Calculated properties

| Crystal | Symmetry | Case | experiment | Theory | Cell volume per atom [A^3/atom] |
|---|---|---|---|---|---|
| paraelectric lithium metaniobate | - | ε_biax = +1% in the (0001) plane | unstrained LiNbO3 (R-3c): volume 10.29 Å³/atom (diffraction) | PET-MAD-S 1.6 (machine-learned potential) | 11 |
| Au8O3S | P-42m, tetragonal | ε_biax = +0.8% in the (001) plane | - | PET-OMat-S (machine-learned potential) | 20 |
| TlAsO4 | I-4 | - | - | DFT-PBEsol | 18 |
| NaNbF3 | Pm-3m, cubic | under an applied pressure of 12 GPa | - | DFT-PBE | 14 |